Computed values

Q: What does r²SCAN+rVV10 give for Ag7Cu2 (R-3)?
A: The volume is 15.8 Å³ per atom.

Task: estimate the GGA-PBEsol result for Ti3Nb (Amm2).
Answer: volume 16.8 Å³ per atom

Q: What does GGA-PBEsol give for Pb4SnSe3Te2 (I4mm)?
A: The volume is 30.1 Å³ per atom.

Q: What does r2SCAN meta-GGA give for Mg4ScRh5 (P4/mmm)?
A: The volume is 15.1 Å³ per atom.

Q: What does GGA-PBEsol give for K4ZnP2 (R-3m)?
A: The volume is 33.3 Å³ per atom.
Experiment gives K4ZnP2 (R-3m) a volume of 34.53 Å³/atom (diffraction).

Task: estimate the GGA-PBEsol result for CuAl4 (I4/mmm).
Answer: volume 14.9 Å³ per atom

Task: estimate the GGA-PBEsol result for Zr2Ni7 (C2/m).
Answer: volume 12.5 Å³ per atom
Measurements on it find a volume of 12.76 Å³/atom (diffraction).

Q: What does MACE-MPA-0 (machine-learned potential) give for Ta5Mo4Ni (P4/mmm)?
A: The volume is 16.5 Å³ per atom.

Q: What does SevenNet-l3i5 (machine-learned potential) give for Cs3Rb2CuSb2 (R-3m)?
A: The volume is 44.4 Å³ per atom.

Task: estimate the MACE-MPA-0 (machine-learned potential) result for Cu3Sc2InO6 (C2/m).
Answer: volume 13.6 Å³ per atom

Q: What does r2SCAN meta-GGA give for Zr2Ti2N3 (C2/m)?
A: The volume is 12.3 Å³ per atom.

Task: estimate the Stillinger-Weber (force field) result for Cd3Zn2Se3TeS (Cm).
Answer: volume 26.1 Å³ per atom

Task: estimate the r2SCAN meta-GGA result for YNbSi (I4/mmm).
Answer: volume 20.7 Å³ per atom

Q: What does r²SCAN+D4 give for Al2PAs (P2_1/m)?
A: The volume is 22.2 Å³ per atom.

Q: What does GGA-PBEsol give for CsTlTe (P3m1)?
A: The volume is 43.7 Å³ per atom.

Q: What does GGA-PBEsol give for NaSc2NbN4 (Fmm2)?
A: The volume is 11.3 Å³ per atom.

Q: What does r2SCAN meta-GGA give for Y2PSe (Cmcm)?
A: The volume is 23.7 Å³ per atom.

Task: estimate the GGA-PBEsol result for MnRu3 (Pmmn).
Answer: volume 12.6 Å³ per atom

Q: What does GGA-PBEsol give for AlGa3N3P (Pm)?
A: The volume is 13.2 Å³ per atom.

Q: What does PET-OMat-S (machine-learned potential) give for TaNbW2Mo4 (P2/m)?
A: The volume is 16.4 Å³ per atom.

Q: What does HSE06 hybrid DFT give for Zr3N2 (Immm)?
A: The volume is 14.5 Å³ per atom.

Q: What does SevenNet-0 (machine-learned potential) give for CdZr3 (Fmmm)?
A: The volume is 22.4 Å³ per atom.

Q: What does r2SCAN meta-GGA give for Rh2AlGaGe (Cm)?
A: The volume is 15.4 Å³ per atom.

Task: estimate the PET-OMat-S (machine-learned potential) result for LaFeO3 (R-3c).
Answer: volume 12.5 Å³ per atom
In experiments on LaFeO3 (Pnma), the volume is 12.10 Å³/atom (50 K, diffraction).

Q: What does GGA-PBEsol give for Fr2KAlCl6 (Fm-3m)?
A: The volume is 29.8 Å³ per atom.

Task: estimate the r²SCAN+rVV10 result for SnGeSe3 (P2_1/c).
Answer: volume 27.5 Å³ per atom

Task: estimate the GGA-PBEsol result for Mg3ZnO4 (Imm2).
Answer: volume 11.1 Å³ per atom

Q: What does r2SCAN meta-GGA give for KNa2LaI6 (R3)?
A: The volume is 43.6 Å³ per atom.

Task: estimate the GFN1-xTB (tight binding) result for SnGe2C4Si (I-4).
Answer: volume 12.2 Å³ per atom

Task: estimate the HSE06 hybrid DFT result for FrLiAg2S2 (C2/m).
Answer: volume 34.0 Å³ per atom

Q: What does PET-MAD-S 1.6 (machine-learned potential) give for V5Mo (Cmmm)?
A: The volume is 13.9 Å³ per atom.

Q: What does r²SCAN+rVV10 give for W7Ni6 (R-3m)?
A: The volume is 13.1 Å³ per atom.